Computed values

FeAl2O4 [Fd-3m] was studied in PBE+U, where its polycrystalline shear modulus G equals 80.9 GPa, its E_iso equals 212 GPa and its ν (polycrystalline) equals 0.308. In the lab, it shows a shear modulus of 84.5 GPa (single crystal, MHz ultrasonics) and a Poisson's ratio of 0.324 (spinel, 298 K, Hill average from single-crystal constants, ultrasonic pulse). antifluorite diberyllium boride [Fm-3m] was studied in MS2, where its polycrystalline shear modulus G equals 103 GPa, its E_iso equals 251 GPa, its ν (polycrystalline) equals 0.225, its c11 equals 245 GPa, its c12 equals 106 GPa and its c13 equals 106 GPa. Experiment gives it a shear modulus of 123 GPa (ceramic, ultrasonic velocity). LuMnO3 [P63cm] was studied in PBE+U, where its polycrystalline shear modulus G equals 72.4 GPa, its E_iso equals 187 GPa, its ν (polycrystalline) equals 0.295, its c11 equals 212 GPa, its c12 equals 106 GPa and its c13 equals 112 GPa. Within revTPSS, potassium lead chloride [P2_1/c] (remark: it relaxed far from the starting structure) is found to have a polycrystalline shear modulus G of 11.1 GPa, an E_iso of 28.8 GPa, a ν (polycrystalline) of 0.291, a c11 of 40.6 GPa, a c12 of 17.9 GPa and a c13 of 18.2 GPa. As measured, it has a shear modulus of 14.3 GPa (G66, approximate) and a Young's modulus of 27 GPa (single crystal, E3, along axis 3, approximate). CaB6 [Pm-3m] was studied in r²SCAN, where its polycrystalline shear modulus G equals 92.3 GPa, its E_iso equals 231 GPa, its ν (polycrystalline) equals 0.252, its c11 equals 454 GPa, its c12 equals 6.0 GPa and its c13 equals 6.0 GPa. Measurements on CaB6 (Pm-3m) find a Young's modulus of 451 GPa (CaB6 type). Within PBEsol, BaFeSi4O10 [P4/ncc] is found to have a polycrystalline shear modulus G of 27.1 GPa, an E_iso of 73.6 GPa, a ν (polycrystalline) of 0.360, a c11 of 159 GPa, a c12 of 91.6 GPa and a c13 of 60.4 GPa. α-bismuth triborate was studied in PBE+D3, where its polycrystalline shear modulus G equals 28.1 GPa, its E_iso equals 70.3 GPa, its ν (polycrystalline) equals 0.249, its c11 equals 204 GPa, its c12 equals 65.2 GPa and its c13 equals 64.8 GPa. D03 Fe3Ga [Fm-3m] was studied in vdW-DF-cx, where its polycrystalline shear modulus G equals 67.3 GPa, its E_iso equals 181 GPa, its ν (polycrystalline) equals 0.347, its c11 equals 221 GPa, its c12 equals 185 GPa and its c13 equals 185 GPa.